First-principles data

[DFT (PBE)] MgCd5S3Se3 (space group P3m1), -1.5% biaxial strain in the (0001) plane, other dimensions held: mean distance to the nearest neighbour = 2.550 Å, shortest distance from S to its first shell of neighbours = 2.446 Å, longest distance from S to its first shell of neighbours = 2.565 Å
[HSE06@PBE] ordered Hg0.25Mg0.75S (space group P3m1): theoretical band gap = 2.2 eV
[DFT (PBEsol)] WFe (space group Cmmm), biaxial ε_∥ = -2.4%, (001) plane: magnetic moment = 0.0 μB/atom
[DFT (PBE)] ordered Hf0.75Zr0.25O2 (space group P-4m2), under uniaxial strain of +1% in the [100] direction: energy relative to the unstrained cell = 0.688 meV/atom, uniaxial stress, positive in tension = 2.094 GPa
[HSE06@PBE] potassium tellurite (space group P-3), ε_biax = -4.5% in the (0001) plane, all other strains zero: theoretical band gap = 4.7 eV
[DFT (PBEsol)] scheelite-type calcium selenate, in the CaMoO4 lattice: mean distance to the nearest neighbour = 1.798 Å, mean distance from the Se site to its 4 nearest neighbours = 1.665 Å
[DFT (PBEsol)] AgCuIn4 (space group I422), under uniaxial strain of +2% in the [001] direction: density of states within about 0.2 eV of the Fermi level = 0.394 states/eV per atom, uniaxial stress, positive in tension = 0.492 GPa
[DFT-LDA] LiLaRu2O6 (space group P4/mmm), at 20 GPa (remark: doubtful): magnetic moment = 0.0 μB/atom
[MACE-MPA-0 (machine-learned potential)] AlCoNi (space group P3m1): elastic constant C11 = 297.7 GPa, elastic constant C12 = 144.5 GPa, elastic constant C13 = 76.89 GPa, elastic constant C33 = 300.9 GPa, elastic constant C44 = 49.54 GPa
[DFT (PBEsol)] Ga2AlN3 (space group P6_3mc): theoretical smallest direct gap = 2.482 eV [measured: Ga2AlN3 (alloy, P63mc): band gap = 4.09 eV (film, photoluminescence peak)]
[MACE-MPA-0+D3(BJ) (machine-learned potential)] ordered Ba0.5Sr0.5TiO3 (space group I4mm): formation energy = -3.3 eV/atom
[DFT (PBEsol)] Cd2STe (space group Cm): formation energy = -0.5 eV/atom
[DFT (PBE)] Ca2TiSnO6 (space group Pmm2): lowest optical phonon at the zone centre (negative if imaginary) = 60.77 cm⁻¹, mean electronic relative permittivity = 4.557, long-wavelength refractive index (mean over directions) = 2.135
[PET-OMAD-S (machine-learned potential)] Sc2Ga2Al3N7 (space group Cm): shear modulus (Hill average) = 150.4 GPa, Young's modulus (Hill average) = 366.2 GPa
[r2SCAN meta-GGA] Sn6SSe3Te2 (space group C2/m), ε_biax = +2.4% in the (001) plane, all other strains zero: mean distance to the nearest neighbour = 3.014 Å, shortest distance from Te to its first shell of neighbours = 3.093 Å, longest distance from Te to its first shell of neighbours = 3.303 Å
[r2SCAN meta-GGA] ordered HfS0.5Se1.5 (space group P-3m1): theoretical band gap = 0.6 eV [measured: HfS0.5Se1.5 (alloy, P-3m1): band gap = 1.35 eV (300 K, optical absorption edge)]
[DFT-LDA] copper(II) selenide (space group P4/nmm), biaxial ε_∥ = +1.6%, (001) plane: volume = 18 Å³/atom [measured: unstrained CuSe (P63/mmc): volume = 19.31 Å³/atom (diffraction)]
[DFT (PBE)] CdAl2GeO6 (space group R3), strained +2.25% in shear between [1-100] and [11-20]: energy relative to the unstrained cell = 1.554 meV/atom, shear stress = 2.201 GPa
[WC] Ba2TiRuO6 (space group P4/mmm), -1% biaxial strain in the (001) plane (remark: doubtful): magnetic moment = 0.0 μB/atom
[DFT (PBEsol)] TaNbO5 (space group P2/m), -1.5% biaxial strain in the (100) plane: longest distance from Ta to its first shell of neighbours = 2.053 Å, strain normal to the (100) plane = -0.027 %
[DFT (PBEsol)] BaPbTi2O6 (space group Fm-3m), at 8 GPa: theoretical smallest direct gap = 1.990 eV
[DFT (PBE)] YSc4AlN6 (space group P4mm) (remark: doubtful: the average over energy may be far from the value at the Fermi level itself, and can even change the other way): density of states within about 0.4 eV of the Fermi level = 0.034 states/eV per atom
[r2SCAN meta-GGA] WHf3O8 (space group Cmmm) (remark: doubtful: the average over energy may be far from the value at the Fermi level itself, and can even change the other way): density of states within about 0.4 eV of the Fermi level = 0.503 states/eV per atom
[DFT (PBE)] Cd3SeTe2 (space group P3m1): shear modulus (Hill average) = 13.64 GPa, Young's modulus (Hill average) = 36.53 GPa, elastic constant C11 = 59.47 GPa, elastic constant C12 = 28.44 GPa, elastic constant C13 = 25.42 GPa
[LAK] TaZrP2 (space group P3m1), at 6 GPa: density of states within about 0.2 eV of the Fermi level = 0.818 states/eV per atom, mean Fermi velocity = 2.463 10⁵ m/s
[PET-OMAD-S+D3(BJ) (machine-learned potential)] Mo2SSe2Te (space group P21/m), +1.2% biaxial strain in the (001) plane: energy relative to the unstrained cell = 3.488 meV/atom, mean in-plane stress, positive in tension = 2.390 GPa
[revTPSS] Fe2AsBr (space group P-6m2), FM: magnetic moment = 1.0 μB/atom
[DFT (PBEsol)] MgScSe2I (space group I-4m2) (remark: without LO-TO splitting): highest zone-center phonon = 295 cm-1
[CHGNet 0.3.0 (machine-learned potential)] La2NiAlO6 (space group P4/mmm): volume = 11 Å³/atom
[DFT-LDA] hafnium silicate (space group Cmmm), in the HfGeO4 lattice: static dielectric constant = 34 [measured: unstrained HfSiO4 (amorphous): static permittivity = 15]
[PBE+D3(BJ)] MgSiAs2 (space group R-3m) (remark: doubtful: it includes the strain energy of another functional's geometry): formation energy = -0.2 eV/atom
[DFT (PBE)] Ca2SbTaO6 (space group I4/m), at 2 GPa: electron effective mass = 0.58 m_e